Task: estimate the r2SCAN+rVV10 result for PbP2F12 (P-4m2, #115).
Answer: enthalpy of formation -2.79 eV atom⁻¹

Q: What does PBE give for ordered Cs0.5Rb0.5Au (Amm2, #38)?
A: The enthalpy of formation is -0.31 eV atom⁻¹.

Q: What does r2SCAN+U+rVV10 give for calcite-type VBO3?
A: The enthalpy of formation is -2.64 eV atom⁻¹.

Q: What does r2SCAN give for Ni4YSi2 (P42/mnm, #136)?
A: The enthalpy of formation is -0.65 eV atom⁻¹.

Q: What does PBE give for HoCrN3 (C2/c)?
A: The enthalpy of formation is -0.84 eV atom⁻¹.

Task: estimate the PBEsol result for Ra2CaMoO6 (Fm-3m).
Answer: enthalpy of formation -2.73 eV atom⁻¹

Q: What does r2SCAN give for RbP3O8 (P1, #1)?
A: The enthalpy of formation is -2.24 eV atom⁻¹.

When VO (face-centred cubic, Fm-3m) is measured, the formation enthalpy is -431.8 kJ/mol (298 K).
Task: estimate the r2SCAN+U+rVV10 result for VO (Amm2, #38).
Answer: enthalpy of formation -2.09 eV atom⁻¹

Q: What does r2SCAN+U give for MnZnO2 (P41212, #92)?
A: The enthalpy of formation is -1.80 eV atom⁻¹.

Q: What does r2SCAN+U give for Fe7K2O10 (P1, #1)?
A: The enthalpy of formation is -1.55 eV atom⁻¹.

Task: estimate the r2SCAN+rVV10 result for In2ZnS4 (I-42m, #121).
Answer: enthalpy of formation -0.65 eV atom⁻¹

Experiment gives CoP3 (Im-3) a formation enthalpy of -48.9 kcal/mol, or -0.53 eV/atom (298 K).
Task: estimate the r2SCAN result for CoP3 (Im-3).
Answer: enthalpy of formation -0.51 eV atom⁻¹

Experiment gives ZnC2O4 (P21/c) a formation enthalpy of -984.7 kJ/mol (powder).
Q: What does HSE06 give for β-ZnC2O4?
A: The enthalpy of formation is -1.29 eV atom⁻¹.

Q: What does r2SCAN give for GaAlP2O8 (C2, #5)?
A: The enthalpy of formation is -2.58 eV atom⁻¹.

Q: What does r2SCAN give for Mg4Ni2PtO8 (I4/mmm)?
A: The enthalpy of formation is -2.04 eV atom⁻¹.

Q: What does r2SCAN give for Ni9ZrSi4 (I4/mcm, #140)?
A: The enthalpy of formation is -0.51 eV atom⁻¹.